PbHgS2 [P3m1] was studied in WC, where its elastic constant C44 equals -32.00 GPa.
MgZnO<sub>2</sub> [P3m1] (+1% biaxial strain parallel to (11-20)) was studied in rigid-ion Morse (force field), where its lowest optical phonon at the zone centre (negative if imaginary) equals 130.1 cm⁻¹.
Within PBEsol, Be<sub>2</sub>YN<sub>2</sub>Cl [P-6m2] (+1.6% biaxial strain in (0001), no Poisson relaxation) (remark: doubtful) is found to have a hole mass (harmonic mean over directions) of 1.385 m_e.
Within PBE, Cd<sub>6</sub>S<sub>3</sub>Se<sub>2</sub>Te [P4/mmm] (P = 6 GPa) is found to have a change in volume of -7.672 %.
Within GLLB-SC, Cd<sub>2</sub>ZnS<sub>2</sub>Se [P3m1] (+2.25% biaxial strain in (0001), no Poisson relaxation) is found to have a mean electron effective mass of 0.15 electron masses.
Ge<sub>2</sub>Si<sub>3</sub> [Imm2] (+0.5% [001] uniaxial strain) was studied in Tersoff (force field), where its energy relative to the unstrained cell equals 0.172 meV/atom and its uniaxial stress, positive in tension equals 0.519 GPa.
A freestanding sheet of InAsS<sub>4</sub> was studied in r2SCAN+D3(BJ), where its work function equals 6.35 eV.
Within PBE0@PBE, Bi<sub>2</sub>SbTe<sub>3</sub> [P3m1] (remark: doubtful: the step to a band edge, which was taken from another method's bands, may not hold here) is found to have a computed band gap of 0.56 eV.
TaNbP<sub>2</sub> [Imm2] was studied in PBE, where its longest distance from Ta to its first shell of neighbours equals 2.547 Å.
KLi<sub>3</sub>H<sub>8</sub>N<sub>4</sub> [I-4] was studied in PBEsol (remark: doubtful), where its hole mass (harmonic mean over directions) equals 5.091 m_e.
Within PBE, SrHfRu<sub>2</sub>Ge<sub>2</sub> [Pmn2<sub>1</sub>] (+1% [010] uniaxial strain) is found to have a longest distance from Ru to its first shell of neighbours of 3.182 Å and a mean transverse strain of -0.168 %.
TiGa<sub>3</sub>N<sub>4</sub> [Pm-3m] was studied in PBE, where its lattice constant a equals 4.302 Å, its density equals 6.531 g/cm³ and its mean distance to the nearest neighbour equals 2.151 Å.
Within PET-OMat-S (machine-learned potential), purple plague (Al2Au) [Fm-3m] (remark: without LO-TO splitting) is found to have a highest zone-center phonon frequency of 231 cm⁻¹.
Within PBE, HfSi<sub>3</sub>O<sub>8</sub> [C2/m] (in the unit cell of GeSi<sub>3</sub>O<sub>8</sub>) is found to have a computed band gap of 3.65 eV.
GaAlBN<sub>3</sub> [P3m1] was studied in MACE-MPA-0 (machine-learned potential), where its volume equals 9.4 Å³ per atom.
Within RPBE, TaNbN<sub>2</sub> [Imm2] (remark: doubtful: it includes the strain energy of another functional's geometry) is found to have a formation energy of -0.92 eV per atom.
Within PBEsol, spinel CuV<sub>2</sub>S<sub>4</sub> (P = 1.5 GPa) is found to have a net magnetic moment of 0.38 μB per atom.
Within PBE+D3(BJ), Mg3SbBi [P3m1] (+1.6% biaxial strain in the (0001) plane) is found to have a lowest optical phonon at the zone centre (negative if imaginary) of 62.64 cm⁻¹.
3C-SiC [F-43m] (-3% biaxial strain in the (001) plane) was studied in MACE-MPA-0+D3(BJ) (machine-learned potential), where its energy relative to the unstrained cell equals 22.46 meV/atom and its mean in-plane stress, positive in tension equals -11.97 GPa.
Within PBEsol, Pb2ZrTiO6 [R3m] is found to have a static dielectric constant of 139.9. Experimentally, PbZr0.5Ti0.5O3 (alloy) has a static permittivity of 1800.
Within PBEsol, lead metastannate [Amm2] (+2.25% biaxial strain parallel to (010)) is found to have a volume of 14.2 Å³ per atom. Experimentally, unstrained PbSnO3 (Fd-3m) has a volume of 15.39 Å³/atom (diffraction).
NiAuSi<sub>4</sub> [P4/mmm] (P = 1.5 GPa) was studied in r²SCAN (remark: doubtful), where its density of states within about 0.2 eV of the Fermi level equals 0.347 states/eV per atom.
BiMn2VO7 [Cm] was studied in PBE (remark: doubtful), where its hole mass (harmonic mean over directions) equals 1.282 m_e.
TaNb<sub>2</sub>P<sub>3</sub> [Cc] was studied in BLYP, where its volume equals 16.8 Å³ per atom.